Computed values

Ho$_{6}$WO$_{12}$ (R$\bar{3}$) was studied in GGA-PBE, where its V/N equals 13.6 Å^3/atom. Experiment gives it a volume of 13.48 Å³/atom (diffraction).

Y$_{3}$Sn (I$\bar{4}$) was studied in r²SCAN, where its site magnetic moment (max.) equals 0.44 Bohr magnetons, its saturation magnetization equals 0.27 T, its abs(P(E$_{F}$)) equals 50 % and its energy advantage of parallel spin alignment over the best alternative arrangement equals 25 meV per magnetic atom.